DFT results

Compound  Symmetry  Case  Theory  Remark  Heat of formation [eV atom⁻¹]  experimental value
CoCuAl  F-43m  -  MACE-MPA-0 (machine-learned potential)  -  0.2  -
TiSnS4  Imma  -  LDA  -  -1.0  -
Fe2As  P-62m  -  PET-OMat-S (machine-learned potential)  -  0.0  -
In2AlSb3  Pm  -  MACE-MPA-0 (machine-learned potential)  -  -0.1  -
TaNbO4  Pmmm  -  PBE  doubtful: it includes the strain energy of another functional's geometry  -2.5  -
Bi4Sb4TeSe11  Pm  -  RPBE+D3  doubtful: it includes the strain energy of another functional's geometry  -0.3  -
WMoTe4  C2/m  2D form, number of layers: 1  r2SCAN  doubtful: it includes the strain energy of another functional's geometry  -0.2  -
BiSbTe3  R-3m  2D form, number of layers: 1  r2SCAN+D4  -  -0.1  -
In3AlGa2As3Sb3  P31m  -  PET-OMat-S (machine-learned potential)  -  -0.1  -
SnSi2Ge3  I-4m2  -  PBE  -  0.1  -
WNbO4  Cmmm  -  PBE  -  -2.2  -
W3CrMo2N6  R3  -  PET-OMat-S (machine-learned potential)  -  -0.4  -
Cd8Te6SeS  F-43m  -  PBEsol  -  -0.4  -
Cr2Te3  R-3  -  PBE  -  -0.2  -
HfZrSi2  P2_1/m  -  PBE  -  -0.9  -
chalcopyrite Ga2PAs  I-42d  -  SevenNet-l3i5 (machine-learned potential)  -  -0.4  -
HfTi3Si2Ge2  Fmmm  -  PBE  -  -0.5  -
CrMnTe2  P-3m1  -  MACE-MPA-0 (machine-learned potential)  doubtful: it relaxed to a cell whose proportions differ from the given one's by over 8%  -0.1  -
Ga4P3N  P3m1  -  PBE  -  -0.3  -
Na2AgCuI4  P-42m  -  PBE+D3  -  -0.9  -
PtGe2  Pnnm  -  PBEsol  -  -0.4  -
Si2CO6  C2  -  MACE-MPA-0 (machine-learned potential)  -  -2.3  -
NbCr2Ga  Ama2  -  PBEsol  -  -0.1  -
IrNiGe2  Pmn2_1  -  MACE-MPA-0 (machine-learned potential)  -  -0.3  -
ilmenite-type ZnTiO3  R-3  -  PBEsol  -  -2.5  formation enthalpy -309.1 kcal/mol (298 K)
layered LiCoO2  R-3m  -  PBE  -  -1.5  formation enthalpy -678.1 kJ/mol (powder, 298 K, high-temperature oxide melt drop solution calorimetry)
YOH  P4/nmm  -  LDA  doubtful: it includes the strain energy of another functional's geometry  -2.6  -
CdHgZn3S5  R3m  -  PET-OMat-S (machine-learned potential)  -  -0.6  -
Ga2AlPAs2  P3m1  -  PBEsol  -  -0.4  -
Ge2TeSe  R3m  -  PET-OMat-S (machine-learned potential)  -  -0.2  -
NiSnAs2  R3m  -  optB88-vdW  doubtful: it includes the strain energy of another functional's geometry  0.0  -
GeSb2Te4  R3m  -  PET-OMat-S (machine-learned potential)  doubtful: it includes the strain energy of another functional's geometry  -0.1  GeSb2Te4 (layered tetradymite-like, R-3m): formation enthalpy -79.14 kJ/mol (298 K, silver-saturated, extrapolated from 455-505 K, EMF of galvanic cells)